{"formula": "C14 ZrMn2", "sg": "P6_3/mmc, No. 194", "xc": "DFT-LDA", "E_form [eV/atom]": -0.23, "measured": "formation enthalpy = -66.6 kJ/mol, or -0.2301 eV/atom (high-temperature drop calorimetry)"}
{"formula": "TaNb2O6", "case": "sheet", "xc": "GGA-PBE", "electron work function [eV]": 5.29}
{"formula": "Ni9GaAl2", "sg": "P4/mmm, No. 123", "case": "ε_[100] = +1%, uniaxial", "xc": "SevenNet-l3i5 (machine-learned potential)", "average volume per atom [Å³ per atom]": 11.3}
{"formula": "cubic strontium tin oxide", "sg": "Pm-3m, No. 221", "case": "under 5 GPa pressure", "xc": "DFT-LDA", "average volume per atom [Å³ per atom]": 12.8, "measured": "SrSnO3 (Pnma) at ambient pressure: volume = 13.07 Å³/atom (diffraction)"}
{"formula": "Cd2Si2As3I3", "sg": "Cm, No. 8", "case": "in the Cd2Si2As3Br3 lattice", "xc": "revPBE", "density of states within about 0.2 eV of the Fermi energy [states/eV per atom]": 0.278}
{"formula": "Pb2HfTiO6", "sg": "P4/mmm, No. 123", "xc": "r2SCAN meta-GGA", "orientationally averaged effective hole mass (harmonic average) [m_e]": 0.467}
{"formula": "VNbCN", "sg": "R3m, No. 160", "xc": "revTPSS", "density of states within about 0.2 eV of the Fermi energy [states/eV per atom]": 0.410, "⟨vF⟩ [10⁵ m/s]": 4.750}
{"formula": "ZrSi2O6", "sg": "C222, No. 21", "case": "under biaxial strain of +1.5% in the (001) plane", "xc": "GGA-PBE", "distance from oxygen to the furthest atom in its first coordination sphere [Å]": 1.635, "out-of-plane strain normal to (001) [%]": -1.946}
{"formula": "Sr2ZrRuO6", "sg": "I4/m, No. 87", "xc": "r2SCAN meta-GGA", "lattice parameter a [Å]": 5.667, "c-axis length [Å]": 8.123, "volumetric mass density [g/cm³]": 5.901, "mean nearest-neighbour distance [Å]": 2.125, "shortest bond length from O to its first coordination sphere [Å]": 1.983, "distance from oxygen to the furthest atom in its first coordination sphere [Å]": 2.074}
{"formula": "HfTi7Si8", "sg": "Cm, No. 8", "case": "ε_[010] = -1.6%, uniaxial", "xc": "r2SCAN meta-GGA", "average volume per atom [Å³ per atom]": 15.0}
{"formula": "CoAuCu", "sg": "P3m1", "case": "at 10 GPa", "xc": "GGA-PBE", "average volume per atom [Å³ per atom]": 13.2}
{"formula": "Sr2Pt5Zn5", "sg": "Amm2, No. 38", "xc": "PET-OMAD-S (machine-learned potential)", "softest optical mode frequency at q = 0 (negative if unstable) [cm⁻¹]": 54.94}
{"formula": "rocksalt niobium(III) nitride", "xc": "GGA-PBEsol", "density of states within about 0.2 eV of the Fermi energy [states/eV per atom]": 0.479, "⟨vF⟩ [10⁵ m/s]": 8.445, "energy difference ΔE with respect to the wurtzite phase [meV atom⁻¹]": -284.6}
{"formula": "GeSnO4", "sg": "Cmmm, No. 65", "case": "in the HfSnO4 lattice", "xc": "GGA-PBEsol", "mean nearest-neighbour distance [Å]": 2.033, "mean distance d_avg of the 6 nearest atoms from the Ge site [Å]": 2.015}
{"formula": "Sr4AgCuO8", "sg": "C2/m, No. 12", "case": "under biaxial strain of -1.5% in the (001) plane", "xc": "GGA-PBE", "remark": "doubtful", "density of states within about 0.4 eV of the Fermi energy [states/eV per atom]": 0.338}
{"formula": "HfGeO4 (hafnium germanate)", "sg": "Pmn2_1, No. 31", "case": "in the HfTiO4 lattice", "xc": "vdW-DF2", "electron effective mass [m_e]": 0.68}
{"formula": "K2NiF4", "sg": "I4/mmm", "case": "+2.4% biaxial strain in the (001) plane", "xc": "PBEsol+U", "highest spin magnetic moment among all atomic sites [Bohr magnetons]": 1.846, "measured": "unstrained K2NiF4 (K2NiF4 type, I4/mmm): ordered moment = 2 μB (for Ni)"}
{"formula": "ZrPd4Te5Se5", "sg": "P3m1, No. 156", "xc": "rev-vdW-DF2", "average volume per atom [Å³ per atom]": 23.2}
{"formula": "Sr2ZrHfO6", "sg": "I4/m, No. 87", "xc": "MACE-MPA-0 (machine-learned potential)", "remark": "without LO-TO splitting", "highest optical phonon frequency at Γ [cm⁻¹]": 775}
{"formula": "CeOTe", "sg": "F-43m", "xc": "DFT-LDA", "average volume per atom [Å³ per atom]": 23.7}
{"formula": "Zr5CN4", "sg": "R-3m, No. 166", "xc": "PET-OMat-S (machine-learned potential)", "C44 [GPa]": 153.9, "Poisson's ratio from the Hill-averaged bulk and shear moduli": 0.254, "longitudinal wave velocity of the polycrystalline aggregate [km/s]": 7.658, "S-wave velocity of the polycrystalline material [km/s]": 4.399, "ΘD (elastic) [K]": 629.6}
{"formula": "Fe7Ni", "sg": "C2/m, No. 12", "xc": "PET-OMat-S (machine-learned potential)", "remark": "without LO-TO splitting", "highest optical phonon frequency at Γ [cm⁻¹]": 304}
{"formula": "Sn4SiGe5", "sg": "Imm2, No. 44", "case": "uniaxial [010] strain of +3%, laterally clamped", "xc": "r2SCAN meta-GGA", "density of states within about 0.2 eV of the Fermi energy [states/eV per atom]": 0.071, "strain-induced change in total energy [meV atom⁻¹]": 7.867, "axial stress under uniaxial loading (tensile positive) [GPa]": 2.986}
{"formula": "GeSe", "case": "sheet, +3% uniaxial strain along a shortest lattice vector", "xc": "GGA-PBEsol", "in-plane lateral strain [%]": -1.920}